Calculated properties

rVV10 run on cubic Y2O3 (Ia-3) finished: atomic volume = 15.3 Å³ per atom; vs measured: volume = 14.81 Å³/atom (diffraction)
r2SCAN meta-GGA run on monoclinic Li2CO3, on the r2SCAN+D4 structure finished: ion-clamped dielectric constant = 2.35
r2SCAN+rVV10 run on ErPO4 (#141) finished: atomic volume = 11.5 Å³ per atom; vs measured: volume = 11.73 Å³/atom (diffraction)
revPBE run on NaCl-type CeS finished: incompressibility = 70 GPa; vs measured: bulk modulus = 82 GPa
DFT (PBE) run on cubic AlSb finished: formation enthalpy = -0.17 eV per atom; vs measured: formation enthalpy = -50.2 kJ/mol
r2SCAN+rVV10 run on MnPS3 (#12) finished: atomic volume = 20.4 Å³ per atom
DFT (PBE) run on SnF4 (#139) finished: cell parameter a = 4.161 Å, unit-cell parameter c = 8.859 Å; vs measured: a = 4.048, c = 7.93 Å (SnF4 type)
r2SCANh run on Cr5Ge3 (#140) (remark: in its own antiferromagnetic order) finished: magnetic moment per atom = 0.00 Bohr magnetons per atom
rVV10 run on alpha-Cr2O3 finished: formation enthalpy = -2.17 eV per atom; vs measured: formation enthalpy = -1128.4 kJ/mol (hexagonal, 298 K)
B3LYP run on ZnCr2O4 (Fd-3m) (remark: in its own antiferromagnetic order) finished: magnetic moment per atom = 0.00 Bohr magnetons per atom
HSEsol run on NaYbS2 (#166) finished: formation enthalpy = -1.87 eV per atom
r2SCAN meta-GGA run on witherite (BaCO3) finished: calculated minimum direct band gap = 4.97 eV
PBE+D3 run on rutile-type OsO2 finished: formation enthalpy = -0.90 eV per atom; vs measured: formation enthalpy = -294.7 kJ/mol (298 K, Kubaschewski thermochemical tables)
DFT-LDA run on CoP (#62) finished: polycrystalline shear modulus G = 127 GPa, aggregate Young's modulus = 324 GPa, effective isotropic Poisson ratio = 0.270, elastic stiffness c11 = 415 GPa, elastic stiffness c12 = 172 GPa, elastic stiffness c13 = 144 GPa
vdW-DF3-opt2 run on PrLuSe3 (Cmcm) finished: atomic volume = 25.9 Å³ per atom; vs measured: volume = 25.67 Å³/atom (193 K, diffraction)
DFT-LDA run on rhombohedral KIO3 (#160) finished: calculated minimum direct band gap = 1.83 eV; vs measured: KIO3 (P1): optical gap = 4.02 eV (single crystal, 298 K, optical absorption edge)